First-principles data

RhBe2 [No. 63] by DFT (r2SCAN) → formation enthalpy -0.6 eV per atom
YNi4Cu [P-6m2] by DFT-PBEsol → cell volume per atom 13 Å^3/atom
AlSn2PO6 [No. 163] by r2SCAN+rVV10 → cell volume per atom 13 Å^3/atom
SrLa2Sc2O7 [No. 139] by DFT (r2SCAN) → calculated min. direct gap 3.90 eV
BaSrTiO4 [No. 63] by hybrid DFT (HSE06) → calculated min. direct gap 5.26 eV
FeOCl·2H2O [No. 15] by r2SCAN+rVV10 → density ρ 2.11 g/cm3, E_coh 3.82 eV per atom
RbScSe2 [No. 166] by r2SCAN+rVV10 → net spin moment 0.0 μ_B/atom
InU2Se6 [No. 71] by DFT (r2SCAN) → cell volume per atom 27 Å^3/atom
Be2AlF7 [No. 12] by DFT (r2SCAN) → calculated min. direct gap 9.07 eV
K2OsF6 [No. 164] by r2SCAN+rVV10 → cell volume per atom 14 Å^3/atom
kieserite-type FeSO4·H2O by DFT-PBEsol → density ρ 3.11 g/cm3 [observed: density 3.08 g/cm³ (szomolnokite, X-ray density from cell)]
Cs2Nb3Tc3S6 [No. 6] by PBEsol, fully quasi-harmonic → fully quasi-harmonic average linear thermal expansivity at 300 K using the PBEsol functional 28.5 10⁻⁶/K
K2Li2GeS4 [No. 21] by hybrid DFT (HSE06) → formation enthalpy -1.2 eV per atom
FeCmO3 [No. 62] by r2SCAN+U → cell volume per atom 12 Å^3/atom
ditantalum hydride [No. 195] by DFT (r2SCAN) → density ρ 15.48 g/cm3, energy relative to competing phases 67 meV per atom, E_coh 6.20 eV per atom, density of states at the Fermi energy 0.80 per eV per atom
RbGd3S5 [No. 63] by DFT-PBE → maximum on-site magnetic moment 6.86 Bohr magnetons, μ_0M_s 0.00 T, energy advantage of parallel spin alignment over the best alternative arrangement -6 meV per magnetic atom
Ba3Re2O7 [No. 139] by r2SCAN+rVV10 → maximum on-site magnetic moment 1.18 Bohr magnetons, μ_0M_s 0.00 T
chalcopyrite magnesium silicon phosphide by r2SCANh → calculated min. direct gap 2.08 eV, density ρ 2.28 g/cm3, energy relative to competing phases -78 meV per atom [observed: band gap 2.2 eV, density 2.29 g/cm³ (chalcopyrite, from lattice constants)]
Lu3Zn2P3S2 [R3m] by r2SCAN+rVV10 → shear modulus 48 GPa, Young modulus 123 GPa
silver(I) selenide [No. 19] by DFT-PBE → formation enthalpy -0.1 eV per atom [observed: formation enthalpy -43 kJ/mol (298 K, thermochemical tables)]
NiAl2GeO6 [R3] by DFT (r2SCAN) → density ρ 5.20 g/cm3, energy relative to competing phases 36 meV per atom, E_coh 5.69 eV per atom
ErOF [R-3m] by DFT (r2SCAN) → cell volume per atom 13 Å^3/atom
NaZnN [I4/mmm] by DFT (r2SCAN) → density ρ 3.33 g/cm3, E_coh 2.57 eV per atom
Sr2CuO2F2 [No. 64] by DFT (r2SCAN) → maximum on-site magnetic moment 0.50 Bohr magnetons, μ_0M_s 0.00 T, energy advantage of parallel spin alignment over the best alternative arrangement -74.1 meV per magnetic atom